DFT results

Within r2SCAN meta-GGA, orthorhombic CCo2GaY in Cmcm is found to have a total magnetic moment per atom of 0.00 μB per atom. orthorhombic BiInO3 in Pna21 was studied in HSE06 hybrid DFT, where its computed band-gap energy equals 4.18 eV. Within r2SCAN meta-GGA, the B interstitial in orthorhombic ordered TiGe0.5Si1.5 in C2221 is found to have a B binding energy (one added atom) of -0.97 eV, a partial atomic volume of a single added B atom of 4.8 Å^3 and a change in total magnetic moment of the cell on adding one B atom of 0.00 Bohr magnetons. A (201) slab of tetragonal GaPtZr4 in P4/mcc was studied in r2SCAN meta-GGA, where its workfunction equals 3.71 eV. Within RPBE, the (001) surface of Mn3Co3Ga2 in Pmmm is found to have a RPBE ΔE_ads(*C) of 0.93 eV, a CH3 adsorption energy using the revised PBE functional of Hammer, Hansen and Nørskov of 0.81 eV and a DFT-RPBE adsorption energy of atomic carbon minus that of CH3 of 0.13 eV. Within r2SCAN+rVV10, monoclinic ordered AgGaTe0.5S1.5 in C2 is found to have a volume of 23.2 Å³ per atom. Within a hybrid's calculation of manganese's light (HSE06 ΔSCF on r2SCAN+U's structure, scaled to measurement), monoclinic CdS3Zn2 in Cc is found to have a Mn²⁺ photoluminescence (PL) energy of 2.144 eV. Within r2SCAN meta-GGA, orthorhombic MnNi4 in Cmmm is found to have an E_f of -0.16 eV atom⁻¹.